Computed values

formula  symmetry  case  method  remark  result  experiment
CCl₃O⁻(g) → COCl₂(g) + Cl⁻(g)  -  parent molecule: trichloromethoxy radical  ωB97M-V//ωB97X-D3(BJ)  not checked against measurements  0 K dissociation energy 0.56 eV  -
monoclinic gallium(III) oxide  -  substitutional C on the O site, charge 0, on the O site with 3 Ga at 1.84 to 1.94 Å, atom: Ga with 5 O at 1.96 to 2.21 Å and 1 C at 1.97 Å, 2.0 Å from the defect  PBEsol ΔSCF on r²SCAN geometries  such values missed their lab check, which had only other elements  Ga 2p core-level shift relative to the same site in the perfect crystal -0.46 eV; Ga 2p BE shift referenced to the mean over Ga sites in the pristine host -0.53 eV  -
electron-impact fragmentation of Si(SiCl₃)Cl gas into the positive ion SiCl⁺ and the negative ion SiCl₃⁻  -  -  PBE0-D3(BJ)//ωB97X-D3(BJ)  not checked against measurements  minimum energy thermochemically required for the reaction at 0 K 7.14 eV  -
clean W(110)  -  reaction Hf(OtBu)4 → Hf(OtBu)3* + OtBu* (Hf(OtBu)4 = tetrakis(tert-butoxo)hafnium) at a full inhibitor layer of 3-hexyne (bound by hexyne → C6H9* + ½ H2; 3.4 per nm²), less one molecule per cell,, 1.48 nm² supercell  r²SCAN+rVV10  -  reacting Hf–O bond distance at the saddle point 2.91 Å; reacting O–W bond distance at the saddle point 2.46 Å  -
polar orthorhombic (Pca21) HfO2 with Gd on 6.25% of the cation sites, Ce on 3.12% of the cation sites and compensating vacancies on 1.56% of the O sites  -  stress-free, one quasi-random Hf29Gd2CeO63 cell, uniform polarization reversal with the polar and spacer layers swapping roles  r²SCAN+rVV10  not checked against measurements; another path to the same state is lower  energy barrier for polarization reversal 89.5 meV per formula unit  -
Al-terminated θ-CuAl2(110) with 8.0 O atoms per nm², deposited at random and annealed  -  mean of 2 samples, cut with its top layer 1.35 Å above the next (Al) layer, termination variant 1, 163 Å² surface cell  PBEsol + Boltzmann transport  the same calculation in r2SCAN missed its lab check on pure metals  diffusivity of surface scattering, 1 - p (0 if perfectly specular) 0.750; Δρ·d per surface, thick-film limit, averaged over current directions 9.36 μΩ cm nm; excess resistivity × film thickness per surface, thick-film limit, for current flow along [001] 9.27 μΩ cm nm; excess resistivity × film thickness per surface, thick-film limit, for current flow along [1-10] 9.43 μΩ cm nm  -
bare Si(100) p(2×2) surface with tilted dimers  -  C atom (in CH3; bonded to 3 H, and to Si of the surface; one of 2 alike) of reacted InMe3 (split into CH3In (on Si) and 2 × CH3 (on Si)), adsorbed at a surface density of 0.85 × 10¹⁴ per cm²  r²SCAN on r²SCAN+rVV10 geometries  other products may be lower  net Bader charge of the carbon atom in the ground state -0.75 e; net Bader charge of the core-ionized carbon atom, core-hole charge included -1.41 e; extra electrons in the adsorbate's Bader volumes with the core hole relative to the ground state (overestimate of charge transfer) 0.23; initial-state C 1s CLS range over like atoms (max − min) 0.16 eV  -
Mo(110) with 3.6×10¹⁴ Cl/cm² on its terrace  -  etch step *MoO2 + *Cl → MoO2Cl(g) (the Mo is an adatom, and takes Cl from the terrace), 1.12 nm² surface cell  RPBE//r²SCAN+rVV10  not checked against measurements; a higher saddle may lie on the way  activation energy Ea 0.32 eV; barrier for the reverse step, starting from the adsorbed products 0.27 eV  -
amorphous InGaZnO4 (cooled at 3 K/ps)  -  Ga atom (neighbours O at 1.79, 1.84 and 1.86 Å; nearest metal Ga at 3.03 Å; 2.0 Å from the defect) at an O vacancy (charge +1; the missing O was bonded to 1 In and 2 Ga; nearest metals Ga at 1.8 Å, Ga at 2.0 Å, In at 2.5 Å, In at 3.2 Å and Ga at 3.7 Å)  LAK on r²SCAN geometries  a learned potential made the glass; this form is never the stable one in HSE06  l = 0 component of the spin population in the atom's PAW augmentation sphere 0.027 electrons; on-site p spin magnetisation within the PAW radius 0.054 electrons; local d spin magnetization in the PAW sphere 0.010 electrons  -
H_i near the Al₂SiO₅/GaN(0001) interface  -  5.1 Å into the GaN from interface 2, the N face, (000-1), of GaN against Al2SiO5, bonded to 1 Ga + 1 N at charge +1, bonded to 3 Ga at charge -1  HSE  one site in one model  net spin magnetic moment in charge state -1 0.00 Bohr magnetons; minimum bond length at the H atom (H–Ga bond), charge state -1 1.778 Å; partial charge of the hydrogen atom from intrinsic atomic orbitals, charge state -1 -0.24 e  -
B3-type Al₀.₇₅Sc₀.₂₅N:Si with cation-site occupancies of 12.5% Si and 4.17% compensating vacancies  -  zero stress, one Al₂₈Sc₁₂Si₆N₄₈ special quasirandom structure (SQS)  r²SCAN  not checked against measurements  lattice parameter a 4.476 Å  -
HfCp(NMe2)3 adsorbed on amorphous SiO2 with 4.1 OH per nm²  -  molecularly adsorbed at 0.69 per nm²  r²SCAN+rVV10  this method missed its lab check; one small patch, and a learned potential made the glass; the surface is metastable, as it has a lower form; at best metastable, as a reacted form is lower in r2SCAN+rVV10  adsorption energy (negative if bound) -1.32 eV  -
aqueous cleavage of the Ge-O bond of Ge(GeH3)3-OH (a cluster model of germanium) by H2O2 (keeping its O-O bond)  -  1 M etchant, 3 more waters treated explicitly, direct channel with no intermediate adduct, distinct from the lowest-lying path found  LC-ωPBE-D3(BJ)/SMD//B3LYP-D4  this method missed its lab check  Gibbs free energy barrier at 25 °C (largest rise from the reactants or any preceding minimum) 114.9 kJ mol⁻¹  -
Au1 Na2 Sn3  P6₃/mmc  r2SCAN-optimized geometry  LAK  -  (ρ₀λ)_a, constant mean free path 77.5 ×10⁻¹⁶ Ω m²; ρ₀λ product along c (constant mean free path approximation) 89.8 ×10⁻¹⁶ Ω m²; resistivity × mean free path (constant MFP, based on direction-averaged conductivity) 81.2 ×10⁻¹⁶ Ω m²  -
otherwise clean Ge(001)-2×1  -  reaction SiH2Cl* → SiH2* + Cl* (decomposition of an adsorbed fragment; the group's Cl moves to a surface Ge atom that is three or more bonds from its site, and its Si atom bonds to a surface Ge atom that is two bonds from its site) at the two atoms of one dimer (Ge-SiH2Cl and Sn-Cl), 2.56 nm² cell  rev-vdW-DF2//r²SCAN+rVV10  not checked against measurements  reaction energy to the product at the most stable site found 0.13 eV  -
gas-phase oxidative addition Mo(CH2CHCH2)Cp(CO) + CH3OH → MoH(CH2CHCH2)(CH3O)Cp(CO)  -  -  PW6B95-D3(BJ)//ωB97X-D3(BJ)  the same calculation in ωB97M-V missed its lab check on activation energies; part of the path wasn't followed, so the barrier may be higher  activation enthalpy at 298 K relative to the separated reactants on the singlet surface 9.4 kJ mol⁻¹  -
gas-phase ion-pair formation e⁻ + Ta(NtBu)(OH)2 → Ta(OH)2⁻ + NtBu⁺ (rearranged) + e⁻  -  -  ωB97M-V//ωB97X-D3(BJ)  not checked against measurements  minimum energy thermochemically required for the reaction at 0 K 11.19 eV  -
gas-phase electron-impact dissociative ionization e + SiHFCl → SiFCl⁺ + H + 2e  -  -  PBE0-D3(BJ)//ωB97X-D3(BJ)  not checked against measurements  minimum energy thermochemically required for the reaction at 0 K 11.91 eV  -
the gas-phase reaction GeI3 → GeI2 + I  -  -  a collision-limit estimate on r²SCAN-D4//PBE0-D3(BJ)  not checked against measurements  maximum possible log10 k∞ at 200 °C, k∞ in s⁻¹ 3.3; maximum possible log10 k∞ at 300 °C, k∞ in s⁻¹ 5.6; maximum possible log10 k∞ at 400 °C, k∞ in s⁻¹ 7.2  -
NiAs-type lanthanum monoiodide  -  -  r²SCAN  the structure isn't fully relaxed; without dispersion, so weakly bound layers or chains may lie too far apart  lattice parameter a 3.977 Å; c-axis lattice parameter 9.793 Å  a = 3.929, c = 9.712 Å (diffraction)
m-zirconium dioxide  -  substitutional Te on the O site, 4-fold Zr-coordinated O site, mean distance 2.21 Å, total magnetic moment 1 μB for q = +3 and 0 μB for q = +2, metastable configuration for q = +2  DD-r²SCAN  it has rearranged away from the named sites; one charge is never the lowest (negative U); such barriers missed their lab check, and real ones can be far lower  classical thermal barrier for electron capture from the 1D configuration-coordinate model, starting charge state +3 0.78 eV; Marcus electron-capture barrier, q = +3 0.74 eV  -
dissociative electron attachment to gas-phase W(OH)₄ forming OH⁻ and W(OH)₃  -  -  PBE0-D3(BJ)//ωB97X-D3(BJ)  not checked against measurements; a ground state's spin is unsure  minimum energy thermochemically required for the reaction at 0 K 2.64 eV  -
alpha-gallium(III) nitride  -  W in an interstitial position, charge +4, atom: N with 1 W at 1.78 Å and 3 Ga at 2.02 to 2.18 Å, 1.8 Å from the defect  PBEsol ΔSCF on r²SCAN geometries  such values missed their lab check  N 1s core-level shift (CLS) referenced to the ideal bulk crystal 2.60 eV  -
the reaction SiHF3* → SiHF2* + F* on Si-terminated C49-TiSi2(021) (axes a < c < b)  -  -  r²SCAN+rVV10//rev-vdW-DF2  the same calculation in rev-vdW-DF2 missed its lab check  barrier height from the adsorbed reactant to the transition state 0.55 eV; Ea,app (from the gas-phase reactant) 0.32 eV  -